Computed values

Formula	Symmetry	System	Theory	Remark	Result	lab value
SrPbF6	R-3, rhombohedral	-	DFT (r2SCAN)	-	elastic stiffness coefficient c33 132.5 GPa; elastic stiffness coefficient c44 13.52 GPa; Voigt-Reuss-Hill Poisson ratio ν_VRH 0.303; polycrystalline longitudinal elastic wave velocity vl 3.622 km/s; vt (polycrystal) 1.924 km/s; elastic-constant Debye temperature TD 268.9 K	-
MgZn8	I4/mmm, tetragonal	-	PET-OMAD-S (machine-learned potential)	-	wavenumber of the lowest-lying optical phonon at the Brillouin zone centre (negative if imaginary) 56.37 cm^-1	-
HgMnF6	C2/m, monoclinic	-	DFT (LDA)	-	maximum site-projected spin moment 2.341 μ_B	-
Pd	Fm-3m, cubic	+0.75% (111) biaxial strain	DFT (r2SCAN)	-	density of states N(E) averaged over approximately EF ± 0.2 eV 2.186 states/eV per atom; average Fermi velocity 2.885 10⁵ m/s; strain energy per atom 1.249 meV per atom; ⟨σ∥⟩ (tension positive) 1.793 GPa	-
CaBi2S4	I422, tetragonal	fixed CaIn2S4 cell	DFT (r2SCAN)	-	mean nearest-neighbour distance 2.764 Å; ⟨dNN⟩ (Bi site, 4-fold coordination) 2.712 Å	-
C6H10Br2N2Pt	P21/c	at 4 GPa	rVV10	-	hole conductivity effective mass (directional harmonic mean) 1.952 m_e	-
Ti2Cu3Ni	Cmmm, orthorhombic	-	BLYP	-	density of states N(E) averaged over approximately EF ± 0.2 eV 1.146 states/eV per atom	-
tetragonal TmAgTe2	-	-	DFT (PBEsol)	-	maximum site-projected spin moment 1.455 μ_B	-
Ag2SrSnSe4	I-42m	-	rMS-RPBEl	-	ΔEf -0.6 eV atom⁻¹	-
LiH4PCO3	P21/c	-	rVV10	-	volume 10 Å³/atom	volume = 9.95 Å³/atom (85 K, diffraction)
Na2IrF6	P-31m	at 7.5 GPa	DFT (PBEsol)	-	volume 12 Å³/atom	-
Te2Se	R3m, rhombohedral	-1.2% (0001) biaxial strain	PET-OMat-S+D3(BJ) (machine-learned potential)	-	volume 29 Å³/atom	-
quaternary Heusler MnFeCoGa	-	-	PBEsol+DMFT	-	largest long-lived d-shell local moment in the paramagnetic state 3.075 μ_B; largest instantaneous d-electron local moment 3.344 μ_B	-
Ti2VAu	P42/mmc	-	hybrid DFT (HSE06)	-	volume 16 Å³/atom	-
Ba2SeH2	I4/mmm, tetragonal	-0.8% uniaxial strain parallel to [100]	WC	doubtful	hole conductivity effective mass (directional harmonic mean) 2.148 m_e	-
NiCu2Al4	Cmmm, orthorhombic	-	DFT (r2SCAN)	-	density of states N(E) averaged over approximately EF ± 0.2 eV 0.183 states/eV per atom; polycrystalline shear modulus in the Voigt-Reuss-Hill approximation 84.23 GPa; E_VRH 208.8 GPa; Voigt-Reuss-Hill Poisson ratio ν_VRH 0.239; polycrystalline longitudinal elastic wave velocity vl 6.940 km/s; vt (polycrystal) 4.064 km/s	-